Calculated properties

## MnIrGa (I4mm, tetragonal), on the lattice of MnCoGa
PBEsol results
avg. NN distance r_NN: 2.483 Å
⟨d⟩ from the Ir site to its 14 NNs: 2.684 Å

## Mg3Cu2Se5 (R-3m, rhombohedral)
r2SCAN results
mean density of states in a window of roughly ±0.2 eV centred on E_F: 0.721 states/eV per atom

## FeCu2Sn4 (I4/mmm)
WC+SOC results
mean density of states in a window of roughly ±0.2 eV centred on E_F: 0.479 states/eV per atom

## Ag2Se (Cmcm, orthorhombic), on the lattice of Ag2S
GW (G0W0@r²SCAN) results
calculated direct gap E_g,dir: 1.448 eV
experimental value: unstrained Ag2Se (P212121): band gap = 0.15 eV

## SnGe (C2/m), at 8 GPa
LDA results
cell volume per atom: 24.3 Å³/atom

## Ca2Ni2Ga (C2/m)
r2SCAN results
unit-cell parameter a: 6.702 Å
b: 8.912 Å
c-axis length: 4.051 Å
crystallographic density D_x: 4.602 g/cm3
avg. NN distance r_NN: 2.638 Å
mean separation ⟨d⟩ between nickel and its 10 closest neighbors: 2.817 Å

## TiSnPtTe6 (P3m1)
r2SCAN results
mean density of states in a window of roughly ±0.2 eV centred on E_F: 0.404 states/eV per atom

## Cu2GaAlO4 (Pnnm, orthorhombic)
PBEsol results
remark: doubtful: two programs disagree under PBEsol
direction-averaged hole mass m_h (harmonic mean): 5.784 m0

## RuSn2 (I4/mcm, tetragonal)
optB88-vdW results
mean density of states in a window of roughly ±0.2 eV centred on E_F: 0.655 states/eV per atom

## MnIn (P6/mmm, hexagonal)
PBEsol results
cell volume per atom: 18.9 Å³/atom

## CsRbHCl (R3m, rhombohedral), +1.6% biaxial strain in the (0001) plane
HSE06 results
min. optical phonon freq. at Γ (imag. as negative): 46.40 1/cm

## Zr4Si2CN (P-3m1, trigonal)
r2SCAN results
crystallographic density D_x: 5.858 g/cm3
avg. NN distance r_NN: 2.426 Å
unit-cell parameter a: 3.293 Å
c-axis length: 13.49 Å
⟨d⟩ from the Zr site to its 3 NNs: 2.294 Å